Simulation summary

| Crystal | Symmetry | System | measured | Theory | Calculated band gap Eg [eV] |
|---|---|---|---|---|---|
| O3 Sn1 Ti1 (010) | #11 | 3.7 Å thick film | bulk O3 Sn1 Ti1 (R-3): band gap = 1.82 eV (powder, diffuse reflectance) | PBEsol | 2.81 |
| La4Bi2AsTe | P2/m | - | - | EV93 | 0.00 |